How well do first-principles methods describe YbMnGe (Pnma)?

### Volume
| source | value | notes |
|---|---|---|
| expt. | 20.85 Å³/atom | diffraction |
| DFT (r2SCAN) | 20.03 Å³/atom | calculated |